DFT results

When Sc9Ga3O2 in #164 is calculated with DFT-r2SCAN, the net magnetic moment μ is 0.25 μB per atom.

When čejkaite (Na4UO2(CO3)3) in #9 is calculated with DFT-r2SCAN, the V/N is 12.5 A^3/atom. When Na4UO2(CO3)3 (Cc) is measured, the volume is 12.68 Å³/atom (298 K, diffraction).

When SrVF6 in #2 is calculated with r2SCAN+U, the bulk modulus K is 50 GPa.

When Ni2Cu in #139 is calculated with DFT-r2SCAN, the magnitude of e²qQ/h at the Cu site is 1.60 MHz and the max. NQR freq. (Cu) is 0.798 MHz.

We ran DFT-r2SCAN on Zr2Au3Zn3 in #160 and found that its average net Bader charge per Zr atom is 1.70 e, its average net Bader charge per Au atom is -1.20 e and its average net Bader charge per Zn atom is 0.07 e.

We ran r2SCAN+SOC on SrBSe3 in P21/c and found that its VB spin splitting is 0.00 meV, its k-linear spin-splitting coefficient of the valence band is 0.00 eV Å, its conduction-electron spin splitting is 0.00 meV and its conduction-band spin-splitting coefficient α is 0.00 eV Å.

When Ti2V2In in #139 is calculated with DFT-r2SCAN, the formation energy from the elements is -0.14 eV atom⁻¹.

When CaLaAu4 in #119 is calculated with DFT-r2SCAN, the CIE L* is 76, the a* (CIELAB colour) is -3, the CIELAB yellow-blue coordinate b* is 4 and the CIELAB chroma is 5.

When Cs3Ag2NiCl9 in #164 is calculated with r2SCAN+U+rVV10, the EFG V_zz (Ag) is -0.20 ×10²¹ V/m², the asymmetry parameter of the electric field gradient at Ag is 0.00, the EFG V_zz (Ni) is -0.10 ×10²¹ V/m², the asymmetry parameter of the electric field gradient at Ni is 0.00, the magnitude of e²qQ/h at the Ni site is 0.384 MHz and the max. NQR freq. (Ni) is 0.192 MHz.

We ran DFT-r2SCAN on BaSr2Al6 in #191 and found that its average imaginary part of the interband relative permittivity (800–2500 nm) is 21.

We ran r2SCAN+rVV10 on RbMnTe2 in I-4m2 and found that its formation energy from the elements is -0.73 eV atom⁻¹.

We ran DFT-HSE06 on InTe2 in #63 and found that its calculated bandgap energy is 0.00 eV.

We ran DFT-r2SCAN on YRuGa4 in #11 and found that its orbital-resolved DOS at E_F for Y 4d (eV⁻¹ per Y atom) is 0.43, its orbital-resolved DOS at E_F for Ru 4d (eV⁻¹ per Ru atom) is 0.63, its orbital-resolved DOS at E_F for Ga 4s (eV⁻¹ per Ga atom) is 0.038 and its orbital-resolved DOS at E_F for Ga 4p (eV⁻¹ per Ga atom) is 0.21.

When AlBS3 in #36 is calculated with r2SCAN+rVV10, the Al 3p electron count per atom (filled states) is 1.7, the B 2p electron count per atom (filled states) is 2.3, the S 3p electron count per atom (filled states) is 4.5 and the DOS-weighted average of E − E_VBM over occupied S 3p states is -3.01 eV.

We ran DFT-r2SCAN on Ni3Cu in #65 and found that its net magnetic moment μ is 0.45 μB per atom.

We ran DFT-HSE06 on BaSnRuO6 in #163 and found that its calculated bandgap energy is 1.69 eV.

When Ti6IrSn in #200 is calculated with DFT-r2SCAN, the Ti 3d electron count per atom (filled states) is 3.0, the DOS-weighted average of E − E_F over occupied Ti 3d states is -1.27 eV, the Ir 5d electron count per atom (filled states) is 7.9, the DOS-weighted average of E − E_F over occupied Ir 5d states is -3.00 eV, the Sn 5s electron count per atom (filled states) is 1.3 and the DOS-weighted average of E − E_F over occupied Sn 5s states is -8.41 eV.

We ran r2SCAN+U on CaCoRuO6 in P312 and found that its formation energy from the elements is -1.54 eV atom⁻¹.

When Eu2(CO3)2(C2O4)·2H2O in #38 is calculated with DFT-r2SCAN, the formation energy from the elements is -1.75 eV atom⁻¹.

We ran DFT-r2SCAN on Na6WN4 in #186 and found that its V/N is 14.7 A^3/atom.

We ran r2SCAN+SOC on TaMn2 in #194 and found that its MAE density is 6.37 MJ/m³ and its MCA energy is 0.85 meV per magnetic atom.

We ran r2SCAN shifted to the HSE06 gap on Ca3Lu4O9 in R3 and found that its direct absorption onset at α = 1 μm⁻¹ is 5.49 eV, its calculated absorption onset relative to the band gap is 0.11 eV, its direct absorption onset at α = 10 μm⁻¹ is 6.26 eV, its direct optical absorption coefficient α at λ = 589 nm is 0.00 per μm and its ideal solar cell efficiency for a 0.5 μm thick absorber with direct absorption only is 0.0 %.

When K2GeSe3 in P-1 is calculated with r2SCAN+rVV10, the EFG V_zz (Ge) is -7.62 ×10²¹ V/m², the asymmetry parameter of the electric field gradient at Ge is 0.93, the magnitude of e²qQ/h at the Ge site is 36.1 MHz and the max. NQR freq. (Ge) is 5.57 MHz.

We ran DFT-r2SCAN on Y2Ir3PdGe4 in #115 and found that its real part of the dielectric function at 633 nm is -5.4 and its ε_2 at 633 nm is 13.

We ran DFT-HSE06 on K3NpCl7 in Cm and found that its calculated bandgap energy is 3.21 eV.

When KAtBr4 in I4/mcm is calculated with r2SCAN+rVV10, the energy above hull (E_hull) is 0.0 meV per atom, the calculated density is 4.29 g/cm3 and the formation energy with SOC is -0.844 eV atom⁻¹.

We ran DFT-r2SCAN on NaCaNbO4 in #63 and found that its V/N is 15.1 A^3/atom.

When Ca4Ta2O9 in #60 is calculated with DFT-r2SCAN, the Ta 5d electron count per atom (filled states) is 2.4, the DOS-weighted average of E − E_VBM over occupied Ta 5d states is -3.12 eV, the O 2p electron count per atom (filled states) is 5.1 and the DOS-weighted average of E − E_VBM over occupied O 2p states is -1.71 eV.

We ran r2SCAN+rVV10 shifted to the HSE06 gap on K3LaU2Se6 in #12 and found that its index of refraction at 589 nm along a principal axis tilted 43° from a is 1.92, its refractive index at 589 nm in a direction 43° from the b axis is 2.19 and its refractive index approximately perpendicular to (001) at a wavelength of 589 nm is 2.22.

When YTi4Co5 in #123 is calculated with DFT-r2SCAN, the reflectance at a wavelength of 450 nm is 54 %, the reflectance at a wavelength of 550 nm is 49 %, the reflectance at a wavelength of 633 nm is 50 % and the reflectance at a wavelength of 650 nm is 50 %.

We ran DFT-r2SCAN on HfNiRhCu in Pmmm and found that its Im ε_inter at ħω = 0.5 eV is 4.1, its Im ε_inter at ħω = 0.75 eV is 7.1, its Im ε_inter at ħω = 1 eV is 14, its Im ε_inter at ħω = 1.25 eV is 20, its Im ε_inter at ħω = 1.5 eV is 32 and its Im ε_inter at ħω = 2 eV is 44.

When SrCeO2I in #63 is calculated with r2SCAN+U, the average net Bader charge per Sr atom is 1.58 e, the average net Bader charge per Ce atom is 2.00 e, the average net Bader charge per O atom is -1.39 e and the average net Bader charge per I atom is -0.81 e.